{"compound": "cubic BaRaCaTeO6", "space_group": "F-43m", "method": "DFT (PBEsol)", "lowest optical-branch frequency at the BZ center (negative for an imaginary mode) [cm⁻¹]": 55.09, "one-third of the trace of the high-frequency dielectric tensor": 4.038, "orientationally averaged refractive index in the long-wavelength limit": 2.009, "birefringence Δn (ne − no)": 0.000}
{"compound": "chalcopyrite BeGeP2", "method": "DFT (PBEsol)", "ΔEf [eV atom⁻¹]": -0.28}
{"compound": "ZnMoO4", "space_group": "P2/c", "system": "+3% uniaxial strain along [001]", "experiment": "unstrained ZnMoO4 (wolframite, P2/c): band gap = 3.22 eV", "method": "DFT (PBEsol)", "calculated band gap [eV]": 2.16}
{"compound": "rhombohedral Cd2Hg2ZnS5", "space_group": "R3m", "method": "HISS+SOC", "volume per atom [Å³ per atom]": 24.0}
{"compound": "cinnabar-type mercury telluride", "system": "+2% biaxial strain parallel to (11-20)", "experiment": "unstrained HgTe (F-43m): volume = 33.50 Å³/atom (diffraction)", "method": "DFT (PBEsol)", "volume per atom [Å³ per atom]": 30.5}
{"compound": "rhombohedral Sc2PbSnO6", "space_group": "R3", "method": "DFT (PBEsol)", "conduction-band effective mass [m₀]": 0.75}
{"compound": "monoclinic Ga3AlN3Sb", "space_group": "Cm", "system": "-2.4% biaxial strain parallel to (001)", "method": "PET-OMat-S (machine-learned potential)", "lowest optical-branch frequency at the BZ center (negative for an imaginary mode) [cm⁻¹]": 101.2}
{"compound": "cubic Fr2NaGaCl6", "space_group": "Fm-3m", "method": "PET-MAD-S 1.6 (machine-learned potential)", "isotropic shear modulus μ (Hill approximation) [GPa]": 14.72, "Hill-averaged Young's modulus [GPa]": 37.06, "single-crystal elastic constant C11 [GPa]": 44.09, "single-crystal elastic constant C12 [GPa]": 16.35, "single-crystal elastic constant C44 [GPa]": 15.32, "maximum phonon frequency at Γ (simulation cell) [cm⁻¹]": 277.6}
{"compound": "tetragonal WTi2Al", "space_group": "P42/mmc", "method": "EAM (force field)", "bulk modulus K [GPa]": 146}
{"compound": "orthorhombic MoNi", "space_group": "Pmma", "system": "shear strain of +4.5% between the [001] and [100] directions", "method": "r2SCAN meta-GGA", "calculated band gap [eV]": 0.00}
{"compound": "NiAs-type barium oxide", "space_group": "P63/mmc", "system": "+1% biaxial strain parallel to (10-10)", "experiment": "unstrained BaO (Fm-3m): highest zone-centre phonon = 146 cm⁻¹ (infrared TO mode)", "method": "rigid-ion Morse (force field)", "remark": "without LO-TO splitting", "maximum zone-center phonon frequency (no LO-TO splitting) [cm⁻¹]": 455}
{"compound": "anatase hafnia", "space_group": "I41/amd", "system": "uniaxial strain ε = -1% along [001]", "experiment": "unstrained HfO2 (phase not stated): smallest direct gap = 5.9 eV", "method": "PBE0", "calculated minimum direct band gap [eV]": 7.080}
{"compound": "tetragonal TaNbRu4Pt2", "space_group": "I4/mmm", "method": "DFT (PBEsol)", "lowest optical-branch frequency at the BZ center (negative for an imaginary mode) [cm⁻¹]": 86.39}
{"compound": "orthorhombic SbO2At", "space_group": "Cmcm", "system": "-2% biaxial strain parallel to (001)", "method": "rVV10", "density of states N(E) averaged over approximately EF ± 0.2 eV [states/eV per atom]": 0.454, "strain energy [meV/atom]": 7.187, "mean in-plane stress (negative in compression) [GPa]": -2.831}
{"compound": "hexagonal Ba2Zn2SnAs", "space_group": "P-6m2", "system": "using the Ba2Au2SnAs cell parameters", "method": "rMS-RPBEl", "density of states N(E) averaged over approximately EF ± 0.2 eV [states/eV per atom]": 0.747}
{"compound": "orthorhombic VMoSi", "space_group": "Ima2", "system": "using the TiMoSi cell parameters", "method": "TPSS", "density of states N(E) averaged over approximately EF ± 0.2 eV [states/eV per atom]": 1.019}